DFT results

1. ordered chalcopyrite SnZnP<sub>2</sub>, +2% biaxial strain parallel to (001), zero out-of-plane strain: HSE06 theoretical lowest direct band-gap energy E<sub>dir</sub> 1.496 eV; vs measured: SnZnP2 (chalcopyrite, I-42d): band gap = 1.45 eV (300 K, direct, undoped)
2. Al<sub>3</sub>BP<sub>4</sub> (P-4m2, no. 115): r2SCAN C33 188.9 GPa, C44 74.27 GPa, Poisson's ratio from the Hill-averaged bulk and shear moduli 0.248, Vickers hardness (empirical model) 9.303 GPa, polycrystalline P-wave velocity 8.637 km/s, transverse acoustic velocity v<sub>T</sub> in polycrystalline form 4.998 km/s
3. BaLi<sub>2</sub>Se<sub>2</sub> (I4/mmm, no. 139): PBEsol+D3 enthalpy of formation -1.69 eV per atom
4. Al<sub>5</sub>Cu<sub>4</sub>Rh (P4/m, no. 83): PET-OMAD-S (machine-learned potential) (remark: doubtful: it relaxed to a cell whose proportions differ from the given one's by over 8%; without LO-TO splitting) highest-frequency Γ mode without LO–TO splitting 360 cm⁻¹
5. Ge<sub>4</sub>C (R3m, no. 160): GFN1-xTB (tight binding) mean atomic volume 19.8 Å³/atom
6. InCd<sub>2</sub>NaSe<sub>3</sub>S (Cm, no. 8): PET-MAD-S 1.6 (machine-learned potential) mean atomic volume 28.6 Å³/atom
7. RbAlIn2I6 (R3): PET-MAD-S 1.6 (machine-learned potential) (remark: without LO-TO splitting) highest-frequency Γ mode without LO–TO splitting 202 cm⁻¹
8. TiO<sub>2</sub> (I4/mmm, no. 139): HSE06 mean atomic volume 24.7 Å³/atom; vs measured: TiO2 (P42/mnm): volume = 10.40 Å³/atom (diffraction)
9. PdZr<sub>2</sub>P<sub>3</sub> (P-4m2, no. 115): PET-MAD-S 1.6 (machine-learned potential) mean atomic volume 17.5 Å³/atom
10. RuTi<sub>3</sub>CN (Imm2, no. 44): HSE06 density of electronic states g(E) within roughly 0.2 eV on either side of the Fermi level 0.462 states/eV per atom
11. AlNb<sub>2</sub>N (R-3m, no. 166): PBEsol lowest optical-branch frequency at the BZ center (negative for an imaginary mode) 103.5 cm⁻¹, phonon-limited basal-plane resistivity at 300 K 59.04 micro-ohm cm, phonon-limited resistivity along the c axis at 300 K 199.8 micro-ohm cm, electron-phonon coupling strength λ 0.782, mean free path of electrons at 300 K 1.942 nm
12. Zn<sub>5</sub>Mg<sub>2</sub>O<sub>7</sub> (R3m, no. 160): PBEsol Debye temperature derived from elastic moduli 427.8 K
13. GaAlPdRu (Pmmm, no. 47), constrained to the RuPdZnGa lattice: HISS density of electronic states g(E) within roughly 0.2 eV on either side of the Fermi level 0.139 states/eV per atom
14. GaCr<sub>2</sub>C (R3m, no. 160): LAK (remark: doubtful: it includes the strain energy of another functional's geometry) enthalpy of formation 0.19 eV per atom
15. Ti<sub>2</sub>CaO<sub>4</sub> (Cmcm, no. 63): SOGGA11 enthalpy of formation -2.53 eV per atom
16. TaSnZrSe<sub>4</sub>Te<sub>2</sub> (Cm, no. 8): PET-OMAD-S (machine-learned potential) bulk elastic modulus 23 GPa
17. Al<sub>3</sub>CuRu<sub>2</sub> (P4/mmm, no. 123): HSE12 density of electronic states g(E) within roughly 0.2 eV on either side of the Fermi level 0.196 states/eV per atom, G<sub>VRH</sub> 112.8 GPa, VRH-averaged elastic modulus E 280.2 GPa, C11 331.8 GPa, C12 130.8 GPa, C13 94.29 GPa
18. Al<sub>2</sub>GaN<sub>2</sub>Sb (P2<sub>1</sub>, no. 4): SCAN theoretical lowest direct band-gap energy E<sub>dir</sub> 1.397 eV
19. TlYGeBr<sub>6</sub> (P312, no. 149): HSE06 theoretical band gap 4.10 eV
20. TlAgRb<sub>2</sub>I<sub>4</sub> (P2/m, no. 10): LDA one-third of the trace of the high-frequency dielectric tensor 4.594, orientationally averaged refractive index in the long-wavelength limit 2.143, lowest optical-branch frequency at the BZ center (negative for an imaginary mode) 19.06 cm⁻¹
21. BiCa<sub>2</sub>LiO (P4/mmm, no. 123): r2SCAN+D3(BJ) enthalpy of formation -1.85 eV per atom
22. NbTi2Se6 (R-3): r2SCAN+D3(BJ) enthalpy of formation -1.18 eV per atom
23. K<sub>2</sub>TeO<sub>4</sub> (I-42m, no. 121): SevenNet-0+D3(BJ) (machine-learned potential) lowest optical-branch frequency at the BZ center (negative for an imaginary mode) 54.63 cm⁻¹
24. AuLa<sub>2</sub>LiO<sub>2</sub>Te<sub>2</sub> (P-4m2, no. 115): HISS (remark: without LO-TO splitting) highest-frequency Γ mode without LO–TO splitting 430 cm⁻¹
25. CuAuAgSbTe<sub>4</sub> (P222, no. 16): HSE06 mean atomic volume 27.2 Å³/atom
26. NaCd2InBr6 (R3): r2SCAN+rVV10 hole effective mass (harmonic mean over directions) 2.015 m_0
27. IrNiIn4 (P4/mmm): r2SCAN theoretical density 9.579 g/cm³, mean nearest-neighbour distance 2.698 angstrom, cell length a 4.438 angstrom, cell length c 6.249 angstrom, average of the 10 shortest interatomic distances from the In site 2.966 angstrom
28. ZnSiN2 (R-3m): PBEsol (remark: without LO-TO splitting) highest-frequency Γ mode without LO–TO splitting 722 cm⁻¹
29. alpha-cristobalite SiO<sub>2</sub> (P4<sub>1</sub>2<sub>1</sub>2, no. 92), ε = +3% along [001], all other strain components zero: r2SCAN-L energy relative to the unstrained structure 0.693 meV/atom, uniaxial tensile stress (negative in compression) 1.417 GPa
30. InGaAs2 (Pmn21): PBEsol lowest optical-branch frequency at the BZ center (negative for an imaginary mode) 38.59 cm⁻¹, lattice thermal conductivity at 300 K, averaged over x, y and z 13.15 W/mK, average lattice thermal conductivity of the isotopically pure crystal at 300 K 13.21 W/mK; vs measured: In0.5Ga0.5As (alloy, F-43m): thermal conductivity = 5 W/(m K) (polycrystal, lattice part, minimum of the alloy series)
31. RuLuNaH<sub>6</sub> (F-43m, no. 216): r2SCAN+D3(BJ)-ATM (remark: without LO-TO splitting) highest-frequency Γ mode without LO–TO splitting 1925 cm⁻¹
32. NiB4 (R-3m), +2% biaxial strain in the (0001) plane: SG4 theoretical band gap 0.00 eV